Calculated properties

According to r2SCAN+rVV10, AlAgCs2F6 (Fm-3m) has a volume per atom of 16.1 Å³/atom. At the r2SCAN+U level, NaCa6O8 (P21/c) shows a volume per atom of 13.5 Å³/atom. At the r2SCAN meta-GGA level, the (011) surface of Ta7N9 (Immm) shows a surface energy per unit area of 1.57 J m⁻². Measurements on HgN2O6 (phase not stated) find a density of 4.3 g/cm³ (298 K). At the r2SCAN+D4 level, HgN2O6 (Ccce) shows a crystallographic density D_x of 5.48 g/cm^3. According to r2SCAN meta-GGA, BaReO3 (P63/mmc) has a max. atomic moment of 1.15 Bohr magnetons and a saturation magnetic polarisation J_s of 0.00 T. At the HSE06+D3 level, RbGeBr3 (R3m) shows a formation energy from the elements of -1.16 eV atom⁻¹. At the r2SCAN meta-GGA level, VAg3Se4 (P-43m) (elements: metals) shows a minimum swap energy ΔE_swap over pairs of unlike atoms of 1.40 eV. At the r2SCAN+rVV10 level, Ti3Nb2WO14 (C2/m) shows a magnetic moment of 0.00 μ_B/atom. At the r2SCAN meta-GGA level, Hf2PtSr3O9 (Cmcm) shows a magnetic moment of 0.00 μ_B/atom. According to DD-r2SCANH with spin-orbit coupling, ZnMg15S16 (I-43m) has a computed bandgap of 5.52 eV. At the r2SCAN meta-GGA level, half-Heusler RhHfSb (F-43m) shows a formation energy from the elements of -1.06 eV atom⁻¹. According to HSEsol, Be2CaN2 (P21/c) has a magnetic moment of 0.00 μ_B/atom. According to r2SCAN+rVV10, interstitial Cu in K8Hg2In5VTe16 (Cmm2) has a single-atom copper binding energy in the host of 0.53 eV, an excess volume of the cell with one added Cu atom over the pristine cell of 12.9 Å^3 and a ΔM_tot of the cell on adding one Cu atom of 0.34 Bohr magnetons. According to r2SCAN meta-GGA, a (1 0 3)-oriented Be3HgTe4 surface (I-42m) has a surface energy per unit area of 0.46 J m⁻². At the HSE06, as a correction to r2SCAN+rVV10 level, a (0 0 1)-oriented Ge2As2S6ClF surface (P-1) shows a HSE06 ionization potential of the most stable surface of 7.37 eV and an EA (HSE06) of 4.49 eV. At the derived from HSE06, and from the study of doping limits (r2SCAN, against HSE06's band edges) level, Sn2Zn3Rb2S8 (C222) shows a width of the Fermi-level window between the doping limits of 0.56 eV. At the r2SCANh level, CuMg31Ti7NbN32 (P1) shows a volume per atom of 11.8 Å³/atom. According to r2SCAN+U, Mg4Fe7VS8O32F8 (P-1) has an incompressibility of 70 GPa. According to G0W0 with the Bethe-Salpeter equation (from r2SCAN), AlSi2B4O6N4H (P-1) (remark: estimated for the indirect exciton, with the direct one at 5.70 eV) has a computed optical gap E_opt from G_0W_0 plus the Bethe-Salpeter equation of 5.00 eV. At the an optimally tuned hybrid with spin-orbit coupling level, CuAc3SiSe7 (P63) shows a computed bandgap of 2.87 eV. Measurements on Ga2Sn2S5 (Pna21) find a volume of 23.33 Å³/atom (diffraction). According to r2SCAN meta-GGA, Ga2Sn2S5 (Pna21) has a volume per atom of 24.2 Å³/atom. According to r2SCAN meta-GGA, Al3Pt17Fe10 (P-1) has a volume per atom of 14.2 Å³/atom. According to HSE06 hybrid DFT, NbInRa2O6 (Fm-3m) has a computed bandgap of 5.07 eV. According to r2SCAN meta-GGA, Ru2ThB2 (Fddd) has a magnetic moment of 0.00 μ_B/atom.